First-principles data

Task: estimate the PET-MAD-S 1.6 (machine-learned potential) result for La2YSbAs (Pmc21).
Answer: average volume per atom 30 A^3/atom

When InN (P63mc) is measured, the volume is 15.39 Å³/atom (diffraction).
Task: estimate the LDA result for wurtzite InN.
Answer: average volume per atom 15 A^3/atom

Q: What does r2SCAN give for Sr4In2Zn6Sn3Ge5 (Fmm2, no. 42)?
A: The average volume per atom is 23 A^3/atom.

Q: What does r2SCAN give for SrLa2SnO6 (R3, no. 146) (+1% equibiaxial strain in (0001))?
A: The average volume per atom is 16 A^3/atom.

Task: estimate the HSE06 result for Ta3Ni (Pm-3n, no. 223).
Answer: average volume per atom 16 A^3/atom

Q: What does r2SCAN give for IrO3 (R-3c) (-1% biaxial strain in the (11-20) plane)?
A: The average volume per atom is 11 A^3/atom.

Experiment gives SiS2 (I-42d) a volume of 21.34 Å³/atom (diffraction).
Q: What does PBEsol give for SiS2 (C2, no. 5)?
A: The average volume per atom is 27 A^3/atom.

Task: estimate the GFN1-xTB (tight binding) result for ZrW2Se8 (P-3m1, no. 164).
Answer: average volume per atom 27 A^3/atom